DFT results

sX-LDA run on NiAs-type BaO finished: mean atomic volume = 19 Å³ per atom
MACE-MPA-0+D3(BJ) (machine-learned potential) run on In2Ba3As2P2 in C2 finished: mean atomic volume = 31 Å³ per atom
PET-MAD-S 1.6 (machine-learned potential) run on Cu2ZnMg3Sr6 in Cmmm finished: ΔEf = 0.0 eV/atom
SCAN run on GaPdY2 in Amm2 finished: mean atomic volume = 23 Å³ per atom
PET-OMat-S (machine-learned potential) run on Rh4MnTa3 in I4/mmm finished: mean atomic volume = 15 Å³ per atom
LDA run on HfTa3C4 in Cmmm finished: mean atomic volume = 11 Å³ per atom
r2SCAN run on Ru3Pd3Ta2Si4 in I4/mmm finished: density of states within about 0.4 eV of the Fermi energy = 0.617 states/eV per atom, frequency of the highest optical mode at Γ in the computed cell = 332.4 cm⁻¹, alloy formation enthalpy from the P4/mmm parent compounds TaRu3Si2 and TaPd3Si2 = 50.31 meV/atom
PBEsol run on IrLu2MgO6 in R-3 finished: B0 = 121 GPa
HISS run on Zn2V3TaC2 in P3m1 finished: calculated Eg = 0.0 eV
SevenNet-l3i5 (machine-learned potential) run on W2Pb3N6 in I4/mmm finished: Hill shear modulus = 27.23 GPa, VRH Young's modulus = 75.53 GPa, stiffness matrix element C11 = 172.1 GPa, stiffness matrix element C12 = 142.3 GPa, stiffness matrix element C13 = 75.17 GPa, stiffness matrix element C33 = 123.5 GPa
r2SCAN run on AgNaO in Cmme finished: mean atomic volume = 15 Å³ per atom; vs experiment: AgNaO (I-4m2): volume 17.37 Å³/atom (diffraction)
r2SCAN-L run on A15 IrCr3 finished: ΔEf = 0.0 eV/atom
SevenNet-l3i5 (machine-learned potential) run on Rh7Ti in Fm-3m finished: B0 = 251 GPa
r2SCAN+D3(BJ)-ATM run on ZrMg2O4 in Imma (remark: doubtful) finished: directionally averaged hole effective mass (harmonic mean) = 1.772 mₑ
LDA run on ZnZr3C in Pm-3m finished: density of states within about 0.2 eV of the Fermi energy = 0.502 states/eV per atom
PET-MAD-S 1.6 (machine-learned potential) run on Zn4MgSe5 in I-4m2 (remark: without LO-TO splitting) finished: highest phonon wavenumber at q = 0 (without LO–TO splitting) = 338 cm⁻¹
r2SCAN+D3(BJ)-ATM run on Ge2N2O in Cmc21, +3% [010] uniaxial strain finished: mean atomic volume = 14 Å³ per atom; vs experiment: unstrained Ge2N2O (Cmc21): volume 13.68 Å³/atom (diffraction)
EAM (force field) run on CuTa in P4/nmm (remark: doubtful: it relaxed to a cell whose proportions differ from the given one's by over 8%) finished: lowest optical-branch frequency at the BZ center (negative for an imaginary mode) = 112.1 cm⁻¹
LDA run on IrNaTe2 in P63/mmc, -0.75% (0001) biaxial strain finished: mean atomic volume = 25 Å³ per atom
r2SCAN run on AgAu2Cu2 in C2/c, +1.5% (001) biaxial strain (remark: without LO-TO splitting) finished: highest phonon wavenumber at q = 0 (without LO–TO splitting) = 205 cm⁻¹
PBEsol run on BaCa2La in P4/mmm finished: mean atomic volume = 43 Å³ per atom
HSE06 run on ZnO in P63mc, -0.5% (11-20) biaxial strain finished: calculated minimum direct band gap = 2.406 eV, ΔE vs. the undeformed cell = 0.375 meV/atom, half-trace of the in-plane stress tensor (compression negative) = -0.997 GPa; vs experiment: unstrained ZnO (wurtzite, P63mc): band gap 3.37 eV
MS-PBEl run on ZnHf4N2S in P-6m2 (remark: doubtful: it includes the strain energy of another functional's geometry) finished: ΔEf = -1.2 eV/atom
PBEsol run on SnSi3 in P-3m1, +1.5% [0001] uniaxial strain finished: ΔE vs. the undeformed cell = 2.445 meV/atom, longitudinal stress in uniaxial tension (+) or compression (−) = 2.286 GPa